Computed values

crystal & symmetry & system & functional & volume [Å³ per atom] & lab value \\
\hline
TiNi4In3 & I4/mmm, no. 139 & - & r2SCAN & 14.6 & - \\
PtPd2Cu9 & I4/mmm, no. 139 & I4/mmm ordering, 67% unlike pairs & r2SCAN & 12.5 & - \\
Ge & R-3m, no. 166 & - & SevenNet-0 (machine-learned potential) & 19.5 & Ge (Fd-3m): volume 22.64 Å³/atom (298 K, diffraction) \\
Zn9Ni2Au & P4/mmm & - & r2SCAN & 13.4 & - \\